Q: What does r²SCAN+rVV10 give for MnZrI6 (space group P-31c)?
A: The maximum on-site magnetic moment is 4.52 μB, the μ0M is 0.00 T and the energy advantage of parallel spin alignment over the best alternative arrangement is -1 meV per magnetic atom.

Q: What does r²SCAN give for Mn3Ta2Ge (space group #194)?
A: The maximum on-site magnetic moment is 2.18 μB, the μ0M is 0.00 T, the absolute value of the spin polarization at EF is 0.00 % and the energy advantage of parallel spin alignment over the best alternative arrangement is -38 meV per magnetic atom.

Task: estimate the HSE result for Ca3Fe3SbSi2O14 (space group P321) (remark: the magnetic order is undecided).
Answer: maximum on-site magnetic moment 3.87 μB, μ0M 0.20 T and energy advantage of parallel spin alignment over the best alternative arrangement -15 meV per magnetic atom

Q: What does r²SCAN give for Zr7PtO16 (space group #1)?
A: The maximum on-site magnetic moment is 0.69 μB and the μ0M is 0.09 T.

Q: What does r²SCAN give for V3CSe (space group #63) (remark: the magnetic order is undecided)?
A: The maximum on-site magnetic moment is 0.87 μB, the μ0M is 0.17 T, the absolute value of the spin polarization at EF is 19 % and the energy advantage of parallel spin alignment over the best alternative arrangement is -9 meV per magnetic atom.

Q: What does r²SCAN give for anti-Th3P4-type Y4Sb3?
A: The maximum on-site magnetic moment is 0.31 μB, the μ0M is 0.16 T, the absolute value of the spin polarization at EF is 28 % and the energy advantage of parallel spin alignment over the best alternative arrangement is 12 meV per magnetic atom.

Task: estimate the r²SCAN result for LiGdTe2 (space group R-3m) (remark: the magnetic order is undecided).
Answer: maximum on-site magnetic moment 7.02 μB, μ0M 0.69 T and energy advantage of parallel spin alignment over the best alternative arrangement -1 meV per magnetic atom

Q: What does HSEsol give for Bi16Al31TiSb16 (space group #5) (remark: the magnetic order is undecided)?
A: The maximum on-site magnetic moment is 0.94 μB and the μ0M is 0.01 T.

Q: What does r²SCAN give for Mo3GdBaKO12 (space group #5) (remark: the magnetic order is undecided)?
A: The maximum on-site magnetic moment is 6.89 μB, the μ0M is 0.00 T and the energy advantage of parallel spin alignment over the best alternative arrangement is 0.0 meV per magnetic atom.

Task: estimate the r²SCANh result for Ti7MnCa32N32 (space group #1) (remark: the magnetic order is undecided).
Answer: maximum on-site magnetic moment 2.44 μB and μ0M 0.03 T

Q: What does r²SCAN give for FeCuSr2O6 (space group #123)?
A: The maximum on-site magnetic moment is 2.83 μB, the μ0M is 0.00 T, the absolute value of the spin polarization at EF is 0.00 % and the energy advantage of parallel spin alignment over the best alternative arrangement is -10 meV per magnetic atom.

Q: What does r²SCAN+rVV10 give for Ru11PdO48 (space group #5) (remark: the magnetic order is undecided)?
A: The maximum on-site magnetic moment is 0.39 μB, the μ0M is 0.03 T and the energy advantage of parallel spin alignment over the best alternative arrangement is 0.0 meV per magnetic atom.

Task: estimate the r²SCAN result for MnRu3 (space group P63/mmc).
Answer: maximum on-site magnetic moment 3.27 μB, μ0M 0.25 T, absolute value of the spin polarization at EF 5 % and energy advantage of parallel spin alignment over the best alternative arrangement 171 meV per magnetic atom

Q: What does r²SCAN give for Ge15TaTe8Se8 (space group #1)?
A: The maximum on-site magnetic moment is 1.27 μB, the μ0M is 0.00 T and the energy advantage of parallel spin alignment over the best alternative arrangement is -10 meV per magnetic atom.

Q: What does r²SCAN give for Ca7MgIr16O48 (space group P-1)?
A: The maximum on-site magnetic moment is 0.73 μB and the μ0M is 0.00 T.

Task: estimate the r²SCAN+rVV10 result for Co2ZrAl (space group Fm-3m).
Answer: maximum on-site magnetic moment 1.24 μB, μ0M 0.00 T, absolute value of the spin polarization at EF 0.00 % and energy advantage of parallel spin alignment over the best alternative arrangement -49 meV per magnetic atom
In experiments on it, the saturation moment per atom is 0.152 μB (L2_1).

Task: estimate the r²SCAN result for NiGeF6 (space group #148).
Answer: maximum on-site magnetic moment 1.74 μB, μ0M 0.00 T and energy advantage of parallel spin alignment over the best alternative arrangement -1 meV per magnetic atom

Q: What does r²SCAN+rVV10 give for NaGdGeO4 (space group Pnma) (remark: the magnetic order is undecided)?
A: The maximum on-site magnetic moment is 6.84 μB, the μ0M is 0.00 T and the energy advantage of parallel spin alignment over the best alternative arrangement is 0.0 meV per magnetic atom.
Experiment gives it a saturation moment per atom of 1.01 μB (polycrystal, in a saturating field, 0.4 K, saturation magnetisation in fields up to 7 T).

Q: What does r²SCAN give for MnHf48Mg15N16 (space group #42) (remark: the magnetic order is undecided)?
A: The maximum on-site magnetic moment is 3.74 μB, the μ0M is 0.00 T, the absolute value of the spin polarization at EF is 0.00 % and the energy advantage of parallel spin alignment over the best alternative arrangement is -2 meV per magnetic atom.

Q: What does r²SCAN give for Fe3NiAs8 (space group P2/m) (remark: the magnetic order is undecided)?
A: The maximum on-site magnetic moment is 1.57 μB, the μ0M is 0.00 T, the absolute value of the spin polarization at EF is 49 % and the energy advantage of parallel spin alignment over the best alternative arrangement is -3 meV per magnetic atom.

Task: estimate the r²SCAN result for Sn3Co2Fe (space group #65).
Answer: maximum on-site magnetic moment 2.79 μB, μ0M 0.00 T, absolute value of the spin polarization at EF 0.00 % and energy advantage of parallel spin alignment over the best alternative arrangement -17 meV per magnetic atom

Q: What does r²SCAN+D4 give for Ti3Te2 (space group #139)?
A: The maximum on-site magnetic moment is 0.95 μB, the μ0M is 0.00 T, the absolute value of the spin polarization at EF is 0.00 % and the energy advantage of parallel spin alignment over the best alternative arrangement is -48 meV per magnetic atom.

Task: estimate the r²SCAN result for Al3NiHf5 (space group #193).
Answer: maximum on-site magnetic moment 0.55 μB, μ0M 0.12 T, absolute value of the spin polarization at EF 30 % and energy advantage of parallel spin alignment over the best alternative arrangement 22 meV per magnetic atom

Task: estimate the HSEsol result for MnInAlSe4 (space group I-4).
Answer: maximum on-site magnetic moment 4.38 μB, μ0M 0.00 T and energy advantage of parallel spin alignment over the best alternative arrangement -4 meV per magnetic atom

Task: estimate the r²SCAN result for CoSr2Si2O7 (space group #113).
Answer: maximum on-site magnetic moment 2.45 μB, μ0M 0.00 T and energy advantage of parallel spin alignment over the best alternative arrangement -6 meV per magnetic atom
Experiment gives it an ordered moment of 2.86 μB (single crystal, for Co, 2.3 K, single-crystal neutron diffraction) and a saturation moment per atom of 0.2917 μB (single crystal, in a saturating field, 2 K, high-field magnetization up to 32 T).

Task: estimate the r²SCAN result for ZrCrSi (space group Pnma).
Answer: maximum on-site magnetic moment 2.72 μB, μ0M 0.00 T, absolute value of the spin polarization at EF 0.00 % and energy advantage of parallel spin alignment over the best alternative arrangement -217 meV per magnetic atom

Task: estimate the r²SCAN result for WBi17Y6O36 (space group #1) (remark: the magnetic order is undecided).
Answer: maximum on-site magnetic moment 0.10 μB and μ0M 0.01 T

Task: estimate the r²SCAN+rVV10 result for RuB26N27 (space group #8) (remark: the magnetic order is undecided).
Answer: maximum on-site magnetic moment 0.52 μB, μ0M 0.02 T and energy advantage of parallel spin alignment over the best alternative arrangement 0.0 meV per magnetic atom

Task: estimate the r²SCAN result for Ni21Er2B6 (space group #225) (remark: 4f moments left out).
Answer: maximum on-site magnetic moment 0.41 μB, μ0M 0.04 T, absolute value of the spin polarization at EF 12 % and energy advantage of parallel spin alignment over the best alternative arrangement 5 meV per magnetic atom

Q: What does r²SCAN give for ReAl12Sr7O24Se2 (space group #160) (remark: the magnetic order is undecided)?
A: The maximum on-site magnetic moment is 2.97 μB, the μ0M is 0.07 T and the energy advantage of parallel spin alignment over the best alternative arrangement is 0.0 meV per magnetic atom.

Q: What does r²SCAN give for Co6Ge2B (space group #38)?
A: The maximum on-site magnetic moment is 1.49 μB, the μ0M is 0.00 T, the absolute value of the spin polarization at EF is 0.00 % and the energy advantage of parallel spin alignment over the best alternative arrangement is -11 meV per magnetic atom.

Q: What does r²SCAN+rVV10 give for Ho5Co2Bi (space group I4/mcm) (remark: 4f moments left out)?
A: The maximum on-site magnetic moment is 1.04 μB, the μ0M is 0.00 T, the absolute value of the spin polarization at EF is 0.00 % and the energy advantage of parallel spin alignment over the best alternative arrangement is -18 meV per magnetic atom.